- copper scandium oxide CuScO₂ (P6₃/mmc, No. 194), on the lattice of CuGaO2: optB86b-vdW+U calculated smallest direct gap 2.506 eV; vs observed: unstrained CuScO2 (3-layer polytype, R-3m): optical gap = 3.88 eV (powder, UV-vis absorption spectra)
- lead zirconium niobium oxide Pb₂ZrNbO₆ (P4/mmm, No. 123), +3% uniaxial strain along [001]: PET-OMAD-S (machine-learned potential) energy relative to the unstrained cell 9.423 meV/atom, uniaxial stress, positive in tension 6.984 GPa
- Si4Ge3Sn (Pm), +1% biaxial strain in the (001) plane: HSE06 (remark: doubtful: the step to a band edge, which was taken from another method's bands, may not hold here) calculated band gap 0.71 eV
- erbium aluminum nitride Er₃AlN (Pm3̄m, No. 221): PBEsol volume 21.0 Å³ per atom
- rutile GeO₂ (P4₂/mnm, No. 136), +2.25% shear strain between [100] and [001]: PBEsol (remark: without LO-TO splitting) highest zone-center phonon 819 cm⁻¹; vs observed: unstrained GeO2 (rutile, P42/mnm): highest zone-centre phonon = 870 cm⁻¹ (single crystal, B2g, Raman)
- scandium lead tin oxide Sc₂PbSnO₆ (P4/mmm, No. 123): PBEsol (remark: doubtful: two programs disagree under PBEsol) density of states within about 0.2 eV of the Fermi level 0.867 states/eV per atom
- CoCu3 (R-3m), -4.5% biaxial strain in the (11-20) plane, other dimensions held: PBEsol mean distance to the nearest neighbour 2.400 Å, shortest distance from Cu to its first shell of neighbours 2.398 Å, longest distance from Cu to its first shell of neighbours 2.489 Å
- Li₆NbAsO₈ (P2, No. 3): PBEsol lattice constant a 5.005 Å, lattice constant b 5.937 Å, lattice constant c 5.079 Å, density 3.932 g/cm³, mean distance to the nearest neighbour 1.931 Å, β of the conventional cell 109.2 °
- Sr2ZrTiO6 (I4/m), -2.25% uniaxial strain along [110]: rev-vdW-DF2 (remark: doubtful) hole mass (harmonic mean over directions) 2.043 m_e
- scacchite (MnCl2) (R-3m): LDA (remark: not the ground state; without LO-TO splitting) highest zone-center phonon 264 cm⁻¹; vs observed: highest zone-centre phonon = 234.5 cm⁻¹ (298 K, A1g mode, Raman)
- 2H-CuGaO₂: PBEsol density 6.303 g/cm³, mean distance to the nearest neighbour 1.879 Å, lattice constant a 2.967 Å, lattice constant c 11.42 Å, shortest distance from Cu to another atom 1.842 Å; vs observed: CuGaO2 (R-3m): density = 6.034 g/cm³ (X-ray)
- manganese cobalt tin antimonide Mn₂Co₄SnSb (R3̄m, No. 166), on the lattice of Mn2Co4GeSb: rVV10 magnetic moment 1.38 μB per atom; vs observed: unstrained Co2MnSn0.5Sb0.5 (alloy, Fm-3m): saturation moment per atom = 1.315 μB (5 K, SQUID)
- TaNi₃GeSi₃ (Pm, No. 6), -0.75% biaxial strain in the (001) plane: PBEsol volume 13.1 Å³ per atom
- manganese selenide MnSe₂ (Pa3̄, No. 205): LAK magnetic moment 1.67 μB per atom; vs observed: MnSe2 (P-3m1): saturation moment per atom = 1.3 μB (monolayer, film, approximate, MBE-grown on GaSe-seeded GaAs)
- CdSnPSb (R3m): PBEsol density 5.322 g/cm³, mean distance to the nearest neighbour 2.623 Å, lattice constant a 4.376 Å, lattice constant c 21.67 Å, mean distance from the Sn site to its 4 nearest neighbours 2.702 Å
- cesium sodium cadmium arsenide CsNaCd₈As₆ (Pmmm, No. 47): MACE-MPA-0 (machine-learned potential) volume 27.8 Å³ per atom
- Pd-Cu-Au-In compound PdCuAuIn (F4̄3m, No. 216), at 5 GPa: LDA volume 15.0 Å³ per atom
- copper oxide Cu₂O (Pn3̄m, No. 224), at 6 GPa: PBEsol (remark: doubtful) change in volume -4.095 %
- Ni2CuSn (P4/mmm), P4/mmm order with 67% unlike pairs: PET-OMat-S (machine-learned potential) volume 13.4 Å³ per atom; vs observed: Ni2CuSn (Fm-3m): volume = 13.05 Å³/atom (diffraction)
- orthorhombic Ti₃Sn, +2% uniaxial strain along [010]: r2SCAN longest distance from Ti to its first shell of neighbours 3.120 Å, mean transverse strain -0.575 %
- magnesium tin oxide MgSn₃O₄ (Pm, No. 6), on the lattice of MgZn3O4: PBEsol density of states within about 0.2 eV of the Fermi level 0.104 states/eV per atom
- indium gallium aluminum nitride In₂GaAlN₄ (Cm, No. 8), -0.75% uniaxial strain along [100]: PBEsol longest distance from Al to its first shell of neighbours 1.978 Å, mean transverse strain 0.194 %
- ZrGeO4 (I41/a), +2.25% uniaxial strain along [001], other dimensions held: GLLB-SC (remark: doubtful) hole mass (harmonic mean over directions) 1.602 m_e
- zinc tin oxide ZnSnO₂ (P4mm, No. 99): PBEsol (remark: doubtful) hole mass (harmonic mean over directions) 1.043 m_e